At the WC level, a chlorine-on-sulfur substitution (site 3 of 4) in AgS2 in Cc (1 in every 32 substituted) shows a calculated maximum gap around the Fermi energy of 1.022 eV and a calculated energy of the lowest unoccupied state relative to the highest occupied state of 0.290 eV. According to PBEsol, Mn substituting for Si in chalcopyrite MgSiAs2 in I-42d (1 in 8) (remark: doubtful) has a calculated maximum gap around the Fermi energy of 0.247 eV. When undoped MgSiAs2 (I-42d) is measured, the band gap is 1.83 eV. At the LDA level, S substituting for Cl (4-fold site) in Rb2AgBiCl6 in I4/m (1 in 18) shows a calculated maximum gap around the Fermi energy of 1.530 eV and a calculated energy of the lowest unoccupied state relative to the highest occupied state of 0.000 eV. According to r²SCAN, a chlorine-on-boron substitution (site 2 of 4) in β-B3Si (1 in every 48 substituted) has a calculated maximum gap around the Fermi energy of 0.488 eV and a calculated energy of the lowest unoccupied state relative to the highest occupied state of 0.353 eV. Measurements on undoped B3Si (Imma) find a band gap of 2.0 eV (diffuse reflectance). According to optB88-vdW, Ge substituting for Sb (site 3 of 4) in a sheet of In2Sb4Se4Te5 (25% Ge) has a calculated maximum gap around the Fermi energy of 0.367 eV and a calculated energy of the lowest unoccupied state relative to the highest occupied state of 0.000 eV. According to HSE06, a tin-on-titanium substitution in columbite O2Ti (1 in every 8 substituted) has a calculated maximum gap around the Fermi energy of 4.134 eV and a calculated energy of the lowest unoccupied state relative to the highest occupied state of 4.134 eV. Experimentally, O2Ti (Pbcn) has an optical gap of 3.18 eV (nanostructure, roughly, taken as an indirect gap, at an unstated temperature, by EELS and diffuse reflectance, on a nanocrystalline powder). At the HSE06 level, a barium-on-sodium substitution in KNa2O4V in I-42m (1 in every 8 substituted) shows a calculated maximum gap around the Fermi energy of 4.673 eV, a calculated energy of the lowest unoccupied state relative to the highest occupied state of 0.000 eV, a net spin magnetic moment per cell of 1 Bohr magnetons and a maximum atom-resolved spin moment of 0.260 Bohr magnetons. At the HSE06 level, a tellurium-on-sulfur substitution in BCuSSe in Cc (1 in every 10 substituted) shows a calculated maximum gap around the Fermi energy of 2.315 eV and a calculated energy of the lowest unoccupied state relative to the highest occupied state of 2.315 eV. According to r²SCAN+D3(BJ), a neutral Hf vacancy (next to 2 S and 4 Se) in Hf3ZrS2Se6 in P1 (36-atom cell) has a calculated maximum gap around the Fermi energy of 0.915 eV and a calculated energy of the lowest unoccupied state relative to the highest occupied state of 0.000 eV. According to HSE06, a zinc-on-bismuth substitution in Ba2BiO6Sb in R-3 (1 in every 4 substituted) has a calculated maximum gap around the Fermi energy of 2.485 eV and a calculated energy of the lowest unoccupied state relative to the highest occupied state of 0.000 eV. At the r²SCAN level, a gallium-on-zinc substitution in BeTe4Zn3 in P-43m (1 in every 12 substituted) shows a calculated maximum gap around the Fermi energy of 1.392 eV and a calculated energy of the lowest unoccupied state relative to the highest occupied state of 0.000 eV. At the HSE06 level, neutral antisite scandium on the zinc sublattice in CrO4ScZn in Imma (28-atom supercell) shows a calculated maximum gap around the Fermi energy of 3.831 eV and a calculated energy of the lowest unoccupied state relative to the highest occupied state of 0.000 eV. At the MS-B86bl level, a neutral bismuth-site vacancy (site 1 of 3) in Bi3S6Sc in P2_1/m (40-atom supercell) shows a calculated maximum gap around the Fermi energy of 1.089 eV and a calculated energy of the lowest unoccupied state relative to the highest occupied state of 0.000 eV. According to HSE06, an arsenic-on-nickel substitution (site 1 of 2) in CaNi4O8 in R-3m (1 in every 8 substituted) has a calculated maximum gap around the Fermi energy of 1.756 eV, a calculated energy of the lowest unoccupied state relative to the highest occupied state of 1.756 eV, a net spin magnetic moment per cell of 5 Bohr magnetons and a maximum atom-resolved spin moment of 1.701 Bohr magnetons. At the HSE06 level, a neutral strontium-site vacancy in O6PbSrTi2 in C2/m (40-atom supercell) shows a calculated maximum gap around the Fermi energy of 2.395 eV and a calculated energy of the lowest unoccupied state relative to the highest occupied state of 2.395 eV. Experiment gives Pb0.5Sr0.5TiO3 (alloy) an optical gap of 3.55 eV (film). At the DD-RSH-CAM level, Mo substituting for Ta (site 1 of 2) in Ta2NbVO10 in Amm2 (1 in 4) (remark: doubtful) shows a calculated maximum gap around the Fermi energy of 1.712 eV. At the N12-SX level, neutral hydrogen at an interstitial site in Al2CO in I-42d (32-atom supercell) shows a calculated maximum gap around the Fermi energy of 2.490 eV and a calculated energy of the lowest unoccupied state relative to the highest occupied state of 0.000 eV. At the HSE12s level, a tellurium-on-iodine substitution in a sheet of ClI2Rh (1 in every 16 substituted) shows a calculated maximum gap around the Fermi energy of 1.691 eV, a calculated energy of the lowest unoccupied state relative to the highest occupied state of 1.691 eV, a net spin magnetic moment per cell of 1 Bohr magnetons and a maximum atom-resolved spin moment of 0.641 Bohr magnetons. According to optB86b-vdW, ordered Ge0.25Si0.75 in Pmm2 has a calculated maximum gap around the Fermi energy of 0.222 eV and a calculated energy of the lowest unoccupied state relative to the highest occupied state of 0.222 eV. At the HISS level, a neutral Zn interstitial in CdZnSe2 in C2 (36-atom cell) shows a calculated maximum gap around the Fermi energy of 0.946 eV and a calculated energy of the lowest unoccupied state relative to the highest occupied state of 0.481 eV. Experiment gives undoped CdZnSe2 (alloy, F-43m) a band gap of 2.1 eV (experimental value quoted from Adachi's 2009 compilation). At the HSE06 level, tetragonal KNbO3 shows a calculated maximum gap around the Fermi energy of 2.902 eV and a calculated energy of the lowest unoccupied state relative to the highest occupied state of 2.902 eV. According to HSE06, F6Ni3O6Sb4 in I-43m (remark: not the ground state) has a calculated maximum gap around the Fermi energy of 4.159 eV, a calculated energy of the lowest unoccupied state relative to the highest occupied state of 4.159 eV and a maximum atom-resolved spin moment of 1.800 Bohr magnetons. At the HSE06 level, a neutral Bi vacancy in BiGaO3 in Cm (30-atom cell) shows a calculated maximum gap around the Fermi energy of 2.461 eV, a calculated energy of the lowest unoccupied state relative to the highest occupied state of 1.106 eV, a net spin magnetic moment per cell of 1 Bohr magnetons and a maximum atom-resolved spin moment of 0.250 Bohr magnetons. According to BLYP, hexagonal La2O3 in P-3m1 has a calculated maximum gap around the Fermi energy of 3.861 eV and a calculated energy of the lowest unoccupied state relative to the highest occupied state of 3.861 eV. Experimentally, it has a band gap of 5.4 eV (single crystal, optical absorption edge). According to rev-vdW-DF2, a neutral magnesium-site vacancy in In2MgSe4 in Fd-3m (28-atom supercell) has a calculated maximum gap around the Fermi energy of 0.824 eV and a calculated energy of the lowest unoccupied state relative to the highest occupied state of 0.000 eV. According to LDA, a germanium-on-nitrogen substitution in wurtzite AlN in P6_3mc (1 in every 24 substituted) has a calculated maximum gap around the Fermi energy of 2.296 eV and a calculated energy of the lowest unoccupied state relative to the highest occupied state of 0.000 eV. Experiment gives undoped AlN (wurtzite, P63mc) a band gap of 6.2 eV (300 K, direct). At the r²SCAN level, a neutral selenium-site vacancy in Lu2O2Se in P6_3/mmc (30-atom supercell) shows a calculated maximum gap around the Fermi energy of 0.948 eV and a calculated energy of the lowest unoccupied state relative to the highest occupied state of 0.599 eV. According to LDA, a zinc-on-molybdenum substitution in Mo2O8Zr in P-3m1 (25% Zn-doped) has a calculated maximum gap around the Fermi energy of 1.837 eV and a calculated energy of the lowest unoccupied state relative to the highest occupied state of 0.000 eV. According to HSE06, a neutral Te interstitial in Cd5HgSe4Te2 in Cm (36-atom cell) has a calculated maximum gap around the Fermi energy of 0.886 eV and a calculated energy of the lowest unoccupied state relative to the highest occupied state of 0.886 eV. At the GW (G0W0@HSE06) level, a phosphorus-on-arsenic substitution in AlAsCa2Ge in P-1 (1 in every 6 substituted) shows a calculated maximum gap around the Fermi energy of 0.503 eV and a calculated energy of the lowest unoccupied state relative to the highest occupied state of 0.503 eV. According to WC, an antimony-on-titanium substitution in F6MgTi in R-3 (1 in every 4 substituted) has a calculated maximum gap around the Fermi energy of 3.405 eV and a calculated energy of the lowest unoccupied state relative to the highest occupied state of 0.313 eV. According to GAM, FeO5PZn in P-1 has a calculated maximum gap around the Fermi energy of 0.682 eV and a calculated energy of the lowest unoccupied state relative to the highest occupied state of 0.682 eV.